Computed values

With PBEsol, we obtain for the (010) face of Al6AsP2Sb3 (Cm) (d_slab = 18.6 Å) a calculated electronic band gap of 0.34 eV.
With PBE0@PBE, we obtain for the (110) face of chalcopyrite zinc germanium phosphide (d_slab = 3.8 Å) an electron affinity χ of 3.79 eV. In the lab, ZnGeP2 (I-42d) shows an electron affinity of 3.58 eV.
Calculations on the (010) surface of TiVO4 (Cmmm) (9.9 Å film) with vdW-DF2 (remark: doubtful: it includes the strain energy of another functional's geometry) yield a surface energy σ of 0.57 J m⁻².
Calculations on calcite-type scandium borate with PBE yield a bulk modulus K of 160 GPa. In the lab, it shows a bulk modulus of 166 GPa (synchrotron powder XRD in a diamond anvil cell at room temperature).
With PET-OMAD-S (machine-learned potential), we obtain for a neutral molybdenum vacancy (VMo) in molybdenum phosphide (P3m1) (supercell of 36 atoms, under molybdenum-rich conditions) a formation energy of 1.95 eV.
With PBE, we obtain for the (11-20) surface of GaAlNAs (R3m) (3.6 Å film) an average nearest-neighbour interatomic distance of 1.983 angstrom, a slab thickness between the outermost nuclei of 2.859 angstrom and a minimum atomic pair distance r_min of 1.824 angstrom.
With LDA, we obtain for WMoS3Se (Pm) a calculated electronic band gap of 0.73 eV.
Calculations on a neutral silicon vacancy (VSi) in silica (P3_121) (supercell of 27 atoms, under silicon-rich conditions) with PET-OMat-S (machine-learned potential) yield a formation energy of 15.95 eV.